Computed values

When Ga$_2$Cr$_3$V$_3$ [R32] is calculated with r2SCAN, the volume is 14 Å³ per atom.
We ran r2SCAN on BaPdAl4 [Pmma] and found that its volume is 22 Å³ per atom.
When IrSr$_3$Ge$_3$ [Cmcm] is calculated with r2SCAN, the volume is 25 Å³ per atom.
When CdLiPO$_4$ [Pna2$_1$] is calculated with r2SCAN, the volume is 12 Å³ per atom. In experiments on CdLiPO4 (Pna21), the volume is 11.54 Å³/atom (diffraction).